magnesium aluminium oxide spinel in Fd$\bar{3}$m, no. 227 was studied in SevenNet-l3i5 (machine-learned potential), where its atomic volume equals 9.7 A^3/atom. In experiments on it, the volume is 9.42 Å³/atom (diffraction).